crystal  symmetry  case  theory  result  observed
TmAu3Al7  R-3c  -  r2SCAN  mass per unit volume 8.10 g/cm³; ΔE vs. competing phases -6 meV/atom; D(EF) 0.18 per eV per atom  -
tetragonal BaBe2N2 (barium beryllium nitride)  No. 140  -  AFQMC on cohesion (against r²SCAN)  AFQMC correction to E_coh -0.12 eV per atom  -
Rh3AuZn4  Pmmm  -  r2SCAN  first-stage gravimetric zinc release capacity 3.4 %  -
orthorhombic FeOCl (iron(III) oxychloride)  No. 59  -  derived from the RPA on the spins' coupling (on r²SCAN+U's orbitals)  RPA stabilisation of the most favourable antiparallel state with respect to the ferromagnet 108 meV per magnetic atom  -
monoclinic K3FeO3 (potassium iron oxide)  No. 12  -  r²SCAN+U  K0 43 GPa  -
MnSnO3  R3c  -  r²SCAN+U  ideal shear strength on the (001) plane along the a axis 12.17 GPa; critical shear strain γc at peak stress 18 %  -
ThSe  Fm-3m  -  r2SCAN  magnetization M 0.0 μB/atom  -
tetragonal Cs2CaBr4 (cesium calcium bromide)  No. 139  -  r²SCAN+rVV10  V/N 40 A^3/atom  -
rhombohedral Sb2TeBr  No. 166  -  the RPA on formation and cohesion (on r²SCAN's orbitals)  cohesive energy in the random-phase approximation 2.46 eV per atom; formation energy E_f at the RPA level -0.24 eV per atom  -
chalcopyrite LISe  No. 122  -  r²SCAN+rVV10  magnetization M 0.0 μB/atom  -
orthorhombic Al2BeSiN4  No. 31  -  r2SCAN  magnetization M 0.0 μB/atom  -
monoclinic Gd4Ga2O9 (gadolinium gallium oxide)  No. 14  -  r2SCAN  rigidity modulus 61 GPa; Young's modulus 155 GPa  -
Heusler GaTaCo2  -  (3 3 1) face  r2SCAN  work function φ 4.6 eV  -
corundum diiridium trioxide  -  -  r2SCAN  V/N 11 A^3/atom  -
monoclinic HgCd2Te3 (mercury cadmium telluride)  No. 9  -  derived from DFT (r²SCAN)  r2SCAN mean-field band gap underlying one-shot GW 0.64 eV  -
tetragonal CrNbO4 (chromium orthoniobate)  No. 109  -  r2SCAN  K0 225 GPa  CrNbO4 (alloy, P42/mnm): bulk modulus 180 GPa
orthorhombic intermetallic Pd2AuIn2  No. 36  -  r2SCAN  V/N 18 A^3/atom  -
tetragonal intermetallic Nb3Au2  No. 139  -  r2SCAN  magnetization M 0.0 μB/atom  -
trigonal Mg2VO3 (magnesium vanadium oxide)  No. 164  -  r²SCAN+U+rVV10  mass per unit volume 4.31 g/cm³; ΔE vs. competing phases -3 meV/atom  -
monoclinic CaSb2F8  No. 5  -  r²SCAN+rVV10, harmonic  r2SCAN frequency of the lowest optical mode at Γ (negative values denote imaginary frequencies) 27 1/cm; highest zone-centre mode frequency from r²SCAN, neglecting LO–TO splitting 563 1/cm; minimum r2SCAN phonon frequency at cell-doubling zone-boundary points (negative if imaginary) -15 1/cm; r2SCAN imaginary soft-mode frequency (most negative value, 0 if none) -38 1/cm; r²SCAN maximum phonon frequency ω_max 597 1/cm  -
MnFe4Ge3  Pm  -  r2SCAN  maximum local moment m_max 3.53 Bohr magnetons; μ_0M_s 0.00 T; magnitude of the spin polarisation P at the Fermi energy 0.00 %; FM stabilisation energy against the most favourable competing order -9 meV per magnetic atom  -
Magnéli phase V5O9  P-1  (10-1) surface  r2SCAN  work function φ 4.9 eV  -
ZnCrF5  C2/c  (10-2) surface  r²SCAN+U  surface energy σ 0.6 J/m²  -
trigonal ZnRu2O6 (zinc ruthenium oxide)  No. 150  -  r2SCAN  V/N 10 A^3/atom  -
triclinic Ga4Ge3O12  No. 2  -  r²SCAN+rVV10  magnetization M 0.0 μB/atom  -
monoclinic intermetallic MnGa6  No. 11  (1 0 -1) face  r2SCAN  work function φ 4.2 eV  -
orthorhombic TbPtGe2 (terbium platinum germanide)  No. 71  -  r2SCAN  V/N 19 A^3/atom  volume 19.27 Å³/atom (diffraction)
MgGa2GeN4  I-42m  -  HSE06  calculated minimum vertical gap between the valence and conduction bands 3.43 eV  -
tetragonal intermetallic Ca8Y  No. 139  (1 1 0) face  r2SCAN  surface energy σ 0.5 J/m²  -
tetragonal intermetallic FeNiPt6  No. 123  -  PBEsol+DMFT at 600 K with a fixed double counting, paramagnetic  DMFT-calculated electronic gap of the paramagnet 0.0 eV; largest instantaneous local magnetic moment along one axis from DMFT 3.10 Bohr magnetons; long-lived local magnetic moment (DMFT) 2.96 Bohr magnetons  -
monoclinic GePN3  No. 4  -  r2SCAN  heat of formation -0.3 eV per atom  -
triclinic ZrWO4 (zirconium tungsten oxide)  No. 2  (-1 1 1) face  r2SCAN  surface energy σ 1.4 J/m²  -